DFT results

cubic In2O (indium(I) oxide) (Pn-3m)
functional: PET-MAD-S 1.6 (machine-learned potential)
atomic volume: 20.6 A^3/atom

cubic BaPbFeBiO6 (F-43m)
functional: MACE-MPA-0 (machine-learned potential)
atomic volume: 14.4 A^3/atom

rhombohedral ordered Cd0.5Hg0.5S (R3m)
functional: DFT-PBE
atomic volume: 26.6 A^3/atom

delafossite copper scandium oxide (R-3m)
functional: PET-OMat-S (machine-learned potential)
atomic volume: 13.1 A^3/atom
experimental value: volume 12.75 Å³/atom (diffraction)